compound & space group & system & method & electron affinity (EA) [eV] & experiment \\
\hline
rhombohedral InBP$_2$ & R3m & (11$\bar{2}$0)-oriented surface, 3.6 Å thick film & optB86b-vdW & 4.27 & - \\
zirconium(IV) oxide & - & (100)-oriented film, thickness of about 10 Å, with substitution of the outermost O by S & HSE06@PBE & 4.67 & - \\
monoclinic silicon(IV) sulfide & P2$_1$/c & freestanding sheet, 2L & HSE06@PBE & 2.89 & - \\
rhombohedral B$_2$NP & R3m & (11$\bar{2}$0)-oriented surface, 5.8 Å thick film & PBEsol & 4.27 & - \\
gamma-lithium aluminium oxide & - & (0 0 1)-oriented surface, 11.0 Å thick film & PBEsol+D3 & 2.53 & - \\
SnGeSeTe & R3m & (11-20) surface, 4.2 Å film & optB88-vdW & 4.11 & - \\
rhombohedral RbYS$_2$ & R$\bar{3}$m & (11$\bar{2}$0)-oriented surface, 8.2 Å thick film & r2SCAN & 1.81 & - \\
brookite titanium(IV) oxide & Pbca & (0 1 0)-oriented surface, 4.6 Å thick film & optB88-vdW & 4.84 & TiO2 (phase not stated): electron affinity 3.9 eV \\
trigonal CdZnSeTe & P3m1 & (11$\bar{2}$0)-oriented surface, 4.3 Å thick film & HSE06@PBE & 3.09 & - \\
SnPtSe4 & - & sheet & WC & 4.60 & - \\
In2PBr & Pmn21 & (100) surface, 8.3 Å film & RPBE & 4.23 & - \\
In$_2$AlN$_3$ & - & (100)-oriented film, slab thickness of about 10 Å, surface indexed in the ordered cell & HSE06@PBE & 4.21 & - \\
tetragonal copper tetraiodomercurate & - & (1 0 1)-oriented surface, 11.1 Å thick film & HSE06 & 4.14 & - \\
LiMgN & Pnma & (001) surface, 12.5 Å film & HSE06@PBE & 2.32 & - \\
orthorhombic HfSnS$_4$ & Imma & (1 1 0)-oriented surface, 10.3 Å thick film & optB88-vdW & 5.29 & - \\
Ga6AsP2Sb3 & P31m & (10-10) surface, 6.2 Å film & r2SCAN & 4.57 & - \\
zinc-blende gallium monophosphide & - & (1 1 0)-oriented surface, 7.7 Å thick film & PBEsol+D3(BJ) & 4.26 & electron affinity 3.74 eV ((110) face, photoemission ionisation energy less the band gap) \\
tetragonal KCdSb & P4/nmm & (1 0 0)-oriented surface, 14.4 Å thick film & PBEsol & 2.85 & - \\
SnSi2 & I-4m2 & (100) surface, 4.1 Å film, hydrogen-capped & HSE06@PBE & 3.18 & - \\
Al2PAs & R3m & (11-20) surface, 7.9 Å film & vdW-DF-cx & 4.23 & - \\
rhombohedral ordered AlP$_{0.75}$As$_{0.25}$ & R3m & (11$\bar{2}$0)-oriented surface, 3.9 Å thick film & PBE & 3.74 & - \\
alpha-germanium(II) sulfide & - & freestanding sheet, 2L & rVV10 & 3.55 & GeS (Pnma): electron affinity 4.11 eV (photoemission ionisation energy minus band gap) \\
tetragonal PbSn$_4$Se$_5$ & I4/mmm & (1 0 0)-oriented surface, 8.6 Å thick film & PBE & 3.74 & - \\
rhombohedral Hg$_4$CdSeTe$_4$ & R3m & (11$\bar{2}$0)-oriented surface, 9.1 Å thick film & r2SCAN0 & 3.75 & - \\